First-principles data

(10-2) Sr2CaTeO6 surface [P21/c]; r2SCAN (remark: perhaps lowered by a distortion); E_surf 1.29 J/m^2
Li5AlSi2O8 [P21]; G0W0 from r²SCAN; calculated smallest direct gap from G0W0 with spin-orbit coupling 8.35 eV; calculated energy of the minimum direct gap above E_g in G₀W₀ with SO coupling 0.00 eV
AlTaO4 [C2/m], Mg on Al's site; r²SCAN, against HSE06's band edges; acceptor level above the VBM 1.26 eV; deepest defect energy level (above the VBM or below the CBM, whichever is closer) 1.26 eV
yttrium zirconate (Y2Zr2O7) [Fd-3m]; r²SCAN+rVV10; formation energy from the elements -3.84 eV/atom; vs experiment: Y2Zr2O7 (Fm-3m): formation enthalpy -985.18 kcal/mol (298 K)
ZrPdAl [Amm2]; PBEsol (remark: the magnetic order is undecided); largest local moment 0.20 μ_B; J_s 0.05 T; magnitude of the spin polarization at the Fermi level 14 %; ferromagnetic stabilization energy relative to the lowest competing magnetic order 1 meV per magnetic atom
ZnBe2Te3 [Cc]; the study of doping limits (r²SCAN+rVV10, against HSE06's band edges); upper limit of the Fermi level under n-type doping, measured down from the CBM 0.86 eV; E_F − E_V at the p-type doping limit -0.84 eV
(001) V3PdCu surface [P4/nmm]; r2SCAN; non-dissociative H2O adsorption energy with the r2SCAN functional -0.56 eV
CoPd7Si8 [P-1]; r2SCAN; incompressibility 168 GPa
strontium magnesium tungstate (Sr2MgWO6) [I4/m]; HSE06; calculated direct band gap 4.50 eV; calculated SOC-corrected band gap 4.46 eV; vs experiment: optical gap 3.6 eV (at room temperature, from the onset of optical absorption), optical gap 3.6 eV (onset of absorption, approximate)
zirconium digermanide (ZrGe2) [Cmcm], (021) slab; r²SCAN+rVV10; E_surf 1.35 J/m^2
lead diselenide (PbSe2) [I4/mcm]; PBEsol; volume per atom 26.2 Å3/atom
(201) Ce7Ti4O6Se12 surface [Cm]; RPBE; ΔE_H2O* (RPBE) -0.66 eV
Rb2HfSe3 [Cmcm], neutral Se-site vacancy; r²SCAN+rVV10; vacancy-induced Δμ_tot 0.00 μ_B
BaZn2As2 [P-3m1]; r2SCAN; D_calc 5.76 g/cm^3; signed distance to the hull of all other phases (positive above) 40 meV per atom; cohesive energy 2.94 eV/atom
Pd2MnSn [Fm-3m], neutral Mn-site vacancy, Mn-rich; r2SCAN; formation energy E_f 1.11 eV
Zr2TcIn [P4/mmm]; r²SCAN+rVV10; shear modulus 63 GPa; Young's modulus E 163 GPa